Crystal, Space group, System, observed, Theory, Remark, top zone-centre optical mode [1/cm]
In7Pb2, P-31m, -, -, HSE06, without LO-TO splitting, 105
PdCu2Al, F-43m, -, -, PET-OMat-S (machine-learned potential), without LO-TO splitting, 270
KAlPH, P63mc, -, -, PET-OMat-S (machine-learned potential), without LO-TO splitting, 1641
VPd7, I4/mmm, -, -, PET-OMAD-S (machine-learned potential), without LO-TO splitting, 238
HgGa4Sb4Te, R3m, -, -, PBEsol, without LO-TO splitting, 217
Mg3SnSe4, P4/mmm, on the lattice of Mg3SnS4, -, PET-OMat-S (machine-learned potential), without LO-TO splitting, 316
Ca2SF2, P-3m1, sheared by +1.5% between the [0001] and [1-100] axes, -, AM05, without LO-TO splitting, 329
ZrV2S4Se2, P-3m1, -, -, rVV10, without LO-TO splitting, 361
Ti5Cu3, Im-3m, -, -, PET-OMAD-S (machine-learned potential), without LO-TO splitting, 241
chalcopyrite CdGeAs2, I-42d, [110] axis strained uniaxially by +1.5%, "CdGeAs2 (I-42d): highest zone-centre phonon = 274 cm⁻¹ (at room temperature, by Raman scattering, on a slice of an ingot)", r2SCAN, without LO-TO splitting, 261
Si5C, P3m1, ε_biax = +1.6% in the (0001) plane, -, MACE-MPA-0 (machine-learned potential), without LO-TO splitting, 633
Y2Fe4Si3Ge, Amm2, -2.4% biaxial strain in the (001) plane, -, PET-OMat-S (machine-learned potential), without LO-TO splitting, 418
K5H4F, R-3m, -, -, AM05, without LO-TO splitting, 786
CaGeCl4, C2/m, -, -, vdW-DF2, without LO-TO splitting, 246
Ba3La, I4/mmm, -, -, MACE-MPA-0 (machine-learned potential), without LO-TO splitting, 75
SnGeO4, P2/c, -, -, PBEsol, without LO-TO splitting, 756
Sn6SiO8, F-43m, at a pressure of 5 GPa, -, HISS, without LO-TO splitting, 916
In3Ga2N4As, R3m, [0001] axis strained uniaxially by +2.25%, -, PET-OMAD-S (machine-learned potential), without LO-TO splitting, 632
PdAu2Zn2, R-3m, -, -, HSE06, without LO-TO splitting, 175
Sr2CoAuN, P4/mmm, -, -, r2SCAN, without LO-TO splitting, 775
CaNi2InZn2, P-3m1, in the CaNi2AgZn2 lattice, -, PBEsol, without LO-TO splitting, 233
4H-Ag, -, -, -, optB88-vdW, without LO-TO splitting, 182
GaAlN2, P4/mmm, -, -, PBEsol, without LO-TO splitting, 641
SrZnNBr, R-3m, -, -, PET-MAD-S 1.6+D3(BJ) (machine-learned potential), without LO-TO splitting, 488
In2Ga2AlN5, R3m, -, -, PBEsol, without LO-TO splitting, 747
ZrPtS2Se2, P3m1, -, -, rVV10, without LO-TO splitting, 307
MgPd2Ga, P6_3/mmc, -, -, PBEsol, without LO-TO splitting, 265
In2S3, R-3c, "(11-20)-plane biaxial strain: -3%, cell clamped out of plane", "unstrained In2S3 (beta, I41/amd): highest zone-centre phonon = 368 cm⁻¹ (300 K, Raman)", r2SCAN, without LO-TO splitting, 380
CoSbS, Pmn2_1, in the CoAsS lattice, -, PBEsol, without LO-TO splitting, 473
Heusler Co2MnSb, -, -, -, CHGNet 0.3.0 (machine-learned potential), without LO-TO splitting, 137
TiFeIrZn, F-43m, -, -, PBEsol, without LO-TO splitting, 250
Cs2MgPbS4, I-42m, -, -, PET-OMAD-S (machine-learned potential), without LO-TO splitting, 321